At the LDA level, Zr2HfCN2 in I4/mmm shows a heat of formation of -1.83 eV atom⁻¹. According to PBEsol, CaF2-type NiSi<sub>2</sub> (uniaxial [001] strain of -1.5%) has a ρλ perpendicular to the c-axis of 12.60 10⁻¹⁶ Ω m², a ρλ along the c-axis of 13.90 10⁻¹⁶ Ω m², an E<sub>strained</sub> − E<sub>unstrained</sub> of 0.704 meV atom⁻¹ and a uniaxial stress (tension positive) of -1.092 GPa. At the EDIP (force field) level, 3C-SiC in #216 (uniaxial [110] strain of +2.4%) shows an E<sub>strained</sub> − E<sub>unstrained</sub> of 6.757 meV atom⁻¹ and a uniaxial stress (tension positive) of 8.513 GPa. According to LDA, AlB2-type HfB<sub>2</sub> in #191 (sheared by +1.5% between the [1-100] and [11-20] axes) has a density of states within about 0.2 eV of the Fermi energy of 0.097 states/eV per atom, an E<sub>strained</sub> − E<sub>unstrained</sub> of 1.924 meV atom⁻¹ and a shear component of the stress tensor of 4.327 GPa. According to PBEsol+D3(BJ), trigonal Al<sub>3</sub>NP<sub>2</sub> in #156 (biaxial ε<sub>∥</sub> = +1.6%, (11-20) plane) has an atomic volume of 17.0 A^3/atom. According to PBEsol, trigonal Cu<sub>2</sub>Al<sub>3</sub> in #164 (biaxial ε<sub>∥</sub> = -2%, (0001) plane) has a ρ<sub>ph</sub>(300 K) in the ab plane of 6.060 μΩ-cm, a phonon-limited resistivity along the c axis at 300 K of 7.859 μΩ-cm, a dimensionless electron–phonon coupling λ<sub>el</sub>-ph of 0.233 and an electron mean free path λ (300 K) of 20.91 nm. According to PBEsol, rock salt BaTe (biaxial ε<sub>∥</sub> = +1%, (001) plane) has a ν<sub>VRH</sub> of 0.254, a polycrystalline longitudinal sound velocity of 3.210 km/s, a polycrystalline shear wave velocity of 1.843 km/s and a Debye temperature from elastic constants of 174.4 K. At the LDA (VWN) level, trigonal GaBP<sub>2</sub> in #156 (remark: doubtful: the gap is so narrow that the bands may be inverted) shows a m<sub>e</sub>* of 0.33 m0. According to PBEsol, TaPd2 in Immm has a bulk modulus of 234 GPa. According to WC, Heusler HfNi2Al in Fm-3m (on the lattice of HfNi2Ga) has a density of states within about 0.2 eV of the Fermi energy of 0.708 states/eV per atom, an average electron speed at the Fermi level of 3.951 10⁵ m/s and a highest spin moment of any atom of 0.000 μB. According to PBEsol, zinc blende CdTe in #216 (pressure: 1 GPa) has an atomic volume of 33.5 A^3/atom. When CdTe (F-43m) at ambient pressure is measured, the volume is 34.01 Å³/atom (diffraction). At the PBE level, WRuN in R3m shows a heat of formation of 0.10 eV atom⁻¹.